At the optB88-vdW level, B2 SiRu shows a compression modulus of 238 GPa. According to GGA-PBE, hexagonal HfBaS3 (P6_3/mmc) has a calculated lowest direct band-gap energy E_dir of 0.205 eV. According to r²SCAN, monoclinic FeVMg2O5 (C2) has a maximum local spin moment of 4.020 Bohr magnetons. At the revTPSS level, Ta3Mn3Sn2 (P-6m2) (remark: doubtful: it includes the strain energy of another functional's geometry) shows a formation energy per atom of 0.07 eV/atom. At the AM05 level, tetragonal Pb2SnCa (P4/mmm) (remark: doubtful) shows an average electron speed at the Fermi level of 5.741 10⁵ m/s. According to r²SCAN, Ta3WS8 (Cmmm) has a D_calc of 6.871 g/cm³, a mean nearest-neighbor separation of 2.398 Å, an a-axis lattice constant of 8.419 Å, a unit-cell parameter b of 8.454 Å, a c of 6.676 Å and an average S-site bond length (3 nearest neighbors) of 2.434 Å. At the PBEsol0 level, ScYAl2O6 (P-3m1) (-3% biaxial strain in the (0001) plane, other dimensions held) shows a calculated lowest direct band-gap energy E_dir of 6.904 eV. At the rev-vdW-DF2 level, orthorhombic SiC (Pmma) shows an average DOS within approximately ±0.2 eV of the Fermi level of 0.122 states/eV per atom. At the GGA-PBEsol level, Cs3Ca2Cl7 (I4/mmm) (remark: doubtful) shows a harmonic mean of the directional hole effective masses of 2.284 m0. According to r²SCAN, orthorhombic SiSn2GeO8 (Cmm2) has a mean atomic volume of 10.3 Å³/atom. At the LDA level, wurtzite BN (remark: without LO-TO splitting) shows a highest phonon wavenumber at q = 0 (without LO–TO splitting) of 1133 cm^-1. As measured, BN (hexagonal, P63/mmc) has a highest zone-centre phonon of 1370 cm⁻¹ (Lorentz oscillator parameters from literature infrared data). At the GGA-PBEsol level, SrAl4 (I4/mmm) shows a frequency of the lowest Γ-point optical mode (negative values denote imaginary frequencies) of 65.22 cm^-1.